Simulation summary

KPrS₂ [#166] by MS0 → volume per atom 28.0 A^3/atom; vs expt.: volume = 27.77 Å³/atom (302 K, diffraction)
Li₂CdSiTe₄ [#121] by HSE06 → volume per atom 30.4 A^3/atom
monazite-type PbSeO₄ by HSE06 → volume per atom 15.4 A^3/atom; vs expt.: volume = 14.95 Å³/atom (diffraction)
MnPd₄Zn₃ [#47] by r²SCAN → volume per atom 14.2 A^3/atom
NaPdTl₂F₆ [#139] by PET-MAD-S 1.6 (machine-learned potential) → volume per atom 15.6 A^3/atom
Ag₃Cl₄F₂ [#44] by rev-vdW-DF2 → volume per atom 21.7 A^3/atom
TiAg₂ [#129] by GGA-PBEsol → volume per atom 16.6 A^3/atom
Bi₂OSF₂ [#26] by GGA-PBEsol → volume per atom 17.0 A^3/atom
SiTe2 [P41212] by GGA-PBEsol (remark: doubtful: two programs disagree under PBEsol) → volume per atom 31.3 A^3/atom
Al₄Ga₃B₃P₈As₂ [#8] by MACE-MPA-0 (machine-learned potential) → volume per atom 18.4 A^3/atom
OsIn₃ [#136] by r²SCAN → volume per atom 22.8 A^3/atom
Mn₃Sn [#194] by r²SCAN (remark: doubtful) → volume per atom 16.6 A^3/atom
Ba3SrPd4Te4 [C2] by HSE06 → volume per atom 28.9 A^3/atom
ZnCd₃Ta₂N₆ [#12] by GGA-PBEsol → volume per atom 12.1 A^3/atom
Ga₄BiSb₃S₈ [#166] by GGA-PBEsol → volume per atom 21.5 A^3/atom
DyY2PdIn5 [Amm2] by MACE-MPA-0 (machine-learned potential) → volume per atom 24.6 A^3/atom
Na₃CaYS₄ [#215] by GGA-PBEsol → volume per atom 26.7 A^3/atom
HfZrTi₂S₈ [#10] by BEEF-vdW → volume per atom 22.7 A^3/atom
vysotskite (PdS) by PET-MAD-S 1.6 (machine-learned potential) → volume per atom 17.4 A^3/atom; vs expt.: volume = 17.08 Å³/atom (diffraction)
Ca₂Ir₂GaGe [#99] by GAM → volume per atom 21.5 A^3/atom
TiMo₂W₃PtAl [#1] by MACE-MPA-0 (machine-learned potential) → volume per atom 15.7 A^3/atom
InAl₃Sb₂As₂ [#1] by r²SCAN → volume per atom 27.3 A^3/atom
Al₂Se₃ [#156] by r²SCAN+rVV10 → volume per atom 22.9 A^3/atom; vs expt.: Al2Se3 (Cc): volume = 24.63 Å³/atom (diffraction)
VWRu [P4/nmm] by PET-OMat-S (machine-learned potential) → volume per atom 14.6 A^3/atom